HgAg2GeSe2S2 (P1, triclinic) by r2SCAN → magnetization M 0.0 Bohr magnetons per atom
Al3LiK6Ge2O12 (P1, triclinic) by r2SCAN → volume per atom 15 Å3/atom
Ga5Ru2Ge (Pnnm, orthorhombic) by PBEsol → magnetization M 0.0 Bohr magnetons per atom
InY2KSe4 (P2/m, monoclinic) by DD-r2SCANH with spin-orbit coupling → calculated bandgap 1.8 eV
SbS (I4_1/a, tetragonal) by r2SCAN+rVV10 → formation energy -0.2 eV per atom
(0001)-oriented YLu3N4 surface (P6_3/mmc, hexagonal) by r2SCAN → IP 3.8 eV
Nb3TaLi4O12 (R3, rhombohedral) by HSE06 → calculated bandgap 5.0 eV; vs lab value: LiNb0.75Ta0.25O3 (alloy, R3c): band gap = 4.1 eV (diffuse reflectance)
Ta2HfO7 (Pnma, orthorhombic) by r2SCAN → bulk modulus B_0 162 GPa
wurtzite ZnS (P6_3mc, hexagonal) by HSE06 → calculated bandgap 3.5 eV; vs lab value: band gap = 3.91 eV (2H, 2 K, gap at Gamma)
Pt2CuB (Pnma), (201) surface by r2SCAN → surface energy 1.6 J m-2
V2Ta3Si3B (P6_3/mcm, hexagonal) by r2SCAN → magnetization M 0.0 Bohr magnetons per atom
(112)-oriented Pt6La2Si surface (P4mm, tetragonal) by LDA → surface energy 1.4 J m-2